Computed values

Experiment gives Si3N4 (P63/m) a formation enthalpy of -828 kJ/mol (powder, 298.15 K, fluorine combustion calorimetry). When β-silicon nitride (P6_3/m) (initial symmetry P63/m) is calculated with DFT (LDA) (remark: doubtful: it includes the strain energy of another functional's geometry), the E_f is -1.5 eV per atom.
Experimentally, YTe (Fm-3m) has a band gap of 0 eV (a metal, no gap). When YTe (yttrium monotelluride) (P-6m2) is calculated with DFT-PBE, the computed band gap is 0.0 eV.